Simulation summary

Compound	Space group	System	observed	Theory	Remark	Result
Sc2Ti4O11	C2/m	-	-	MACE-MPA-0 (machine-learned potential)	-	formation energy from the elements -3.27 eV per atom
Mn3 Nb2 Ti1	No. 123	[100] axis strained uniaxially by +1%	-	r²SCAN-L	-	DOS within ~0.2 eV of E_F 0.584 states/eV per atom; DOS spin polarization near E_F -39.90 %; highest spin magnetic moment among all atomic sites 0.362 μ_B
Al2 As1 In4 Sb5	No. 156	-	-	r2SCAN	-	cell volume per atom 32.1 Å³ per atom
Mg2Pd3Sn	P-3m1	-	-	PET-OMAD-S (machine-learned potential)	-	C44 30.48 GPa; Poisson's ratio (Voigt–Reuss–Hill average) 0.353; longitudinal sound velocity v_l (polycrystalline) 4.361 km s⁻¹; polycrystalline transverse sound velocity 2.076 km s⁻¹; elastic-constant Debye temperature T_D 275.2 K
Hf1 Si1 Ti1	No. 129	[110] axis strained uniaxially by +0.8%	-	PBEsol	-	DOS within ~0.2 eV of E_F 0.819 states/eV per atom; total energy per atom referenced to zero strain 0.723 meV per atom; axial stress under uniaxial loading (tensile positive) 1.759 GPa
Ca1 Cd1 Na1 Sb1	No. 216	in the unit cell of NaCaCdBi	-	HSEsol	-	calculated minimum direct energy gap 0.263 eV
Co4 Ga1 In1 Y4	No. 12	-	-	WC	-	DOS within ~0.4 eV of E_F 0.977 states/eV per atom; DOS spin polarization near E_F -14.94 %; highest spin magnetic moment among all atomic sites 0.476 μ_B
Pt1 Sc3 Si2 Zn3	No. 189	-	-	r2SCAN	-	electrical resistivity at 300 K 43.6 uOhm cm
Ca1 Ni2 Si1	No. 59	in the unit cell of BaNi₂Si	-	PET-OMat-S (machine-learned potential)	-	lowest optical phonon frequency at Γ (imaginary shown as negative) 72.45 1/cm
Na2 Sn1 Te4 Zn1	No. 82	-	-	HSE06	-	cell volume per atom 36.3 Å³ per atom
Hg1 Mg1 Se2	No. 122	[001] axis strained uniaxially by -1%	-	LDA	-	lowest optical phonon frequency at Γ (imaginary shown as negative) 19.08 1/cm
Mg1 O2 Zn1	No. 164	[0001] axis strained uniaxially by +0.5%	Mg0.5Zn0.5O (alloy): band gap = 4.5 eV (film, metastable solid solution)	LDA (VWN)	-	calculated band gap 1.94 eV
barium aluminum niobate (Ba₂AlNbO₆)	No. 225	-	-	PBEsol	-	shear modulus (VRH average) 103.8 GPa; isotropic Young's modulus in the Voigt–Reuss–Hill (VRH) scheme 259.6 GPa; C11 274.2 GPa; C12 122.8 GPa; C44 128.2 GPa
In1 Pd3	No. 25	in the unit cell of Pd₃Ag	-	PBEsol	-	electrical resistivity at 300 K 7.7 uOhm cm
B2 Mn2 Si1	No. 65	-0.8% (001) biaxial strain	-	r2SCAN	without LO-TO splitting	highest-frequency Γ mode without LO–TO splitting 989 1/cm
Co1 La1 P1	No. 109	+1.6% (001) biaxial strain	-	HSE06	-	lowest optical phonon frequency at Γ (imaginary shown as negative) 72.10 1/cm
Cd5 S1 Se2 Te2	No. 160	-	-	PET-OMAD-S (machine-learned potential)	-	formation energy from the elements -0.38 eV per atom
Cd4Co	I4/m	+2.25% biaxial strain in the (001) plane	-	PBEsol	-	cell volume per atom 18.5 Å³ per atom
Br6 Cd1 Cs2 Sr1	No. 225	-	-	PBEsol	without LO-TO splitting	highest-frequency Γ mode without LO–TO splitting 178 1/cm
K1 Li1 O1	No. 129	-	-	PBEsol	-	lowest optical phonon frequency at Γ (imaginary shown as negative) 128.3 1/cm; isotropic average of the lattice thermal conductivity tensor at 300 K 3.683 W/(m·K); lattice thermal conductivity perpendicular to the c axis at 300 K 4.505 W/(m·K); phonon thermal conductivity along the c-axis at 300 K 2.040 W/(m·K); Tr(κ_L)/3 at 300 K with zero isotopic mass variance 3.710 W/(m·K); average electronic part of the relative permittivity 3.219
Pd1 Pt5 Ta4	No. 38	-	-	PBEsol+DMFT	-	calculated band gap 0.00 eV
Cd1 Mg2 O1 S2	No. 8	-	-	AM05	-	calculated band gap 0.76 eV
Al1 Ga1 N2	No. 156	at p = 12 GPa	-	PBEsol	-	unit cell dimension a 3.090 Å; lattice constant c 5.000 Å; crystal density 5.008 g/cm^3; mean nearest-neighbour (NN) spacing 1.874 Å; shortest Al nearest-neighbour distance 1.864 Å; d_max from Al to its first coordination shell 1.871 Å
InGa2AlSbP3	Pm	-	-	r2SCAN	-	cell volume per atom 23.6 Å³ per atom
Pd1 Si3 Ti4	No. 123	-	-	r²SCAN+SOC	-	cell volume per atom 14.5 Å³ per atom
InGaPAs	Pmm2	-3.6% uniaxial strain along [001], other dimensions held	-	PBEsol	-	total energy per atom referenced to zero strain 10.89 meV per atom; axial stress under uniaxial loading (tensile positive) -3.842 GPa
Hg2 S1 Se3 Te2	No. 8	-1.5% (001) biaxial strain	-	HSE06+D3(BJ)	-	cell volume per atom 24.8 Å³ per atom
Mg1 Mn2 O7 Zn4	No. 160	-	-	SOGGA	not the ground state	DOS within ~0.4 eV of E_F 0.095 states/eV per atom; DOS spin polarization near E_F 79.20 %; highest spin magnetic moment among all atomic sites 4.309 μ_B
Ni1 O6 Se1 Sr1	No. 149	at p = 2 GPa	-	r2SCAN	-	unit cell dimension a 4.820 Å; lattice constant c 5.393 Å; crystal density 4.915 g/cm^3; mean nearest-neighbour (NN) spacing 1.876 Å; shortest Ni nearest-neighbour distance 1.854 Å; d_max from Ni to its first coordination shell 1.854 Å
Ba1 F1 Se2 Y1	No. 123	-2% (001) biaxial strain	-	r2SCAN	-	total energy per atom referenced to zero strain 10.87 meV per atom; average in-plane stress (σ_xx + σ_yy)/2 (tensile > 0) -3.349 GPa
chalcopyrite BeSiN2	I-42d	+1.5% biaxial strain in the (100) plane	unstrained BeSiN2 (Pna21): volume = 8.36 Å³/atom (diffraction)	r2SCAN	-	cell volume per atom 8.5 Å³ per atom
Ag1 Nb2	No. 129	-	-	MACE-MPA-0 (machine-learned potential)	-	cell volume per atom 18.3 Å³ per atom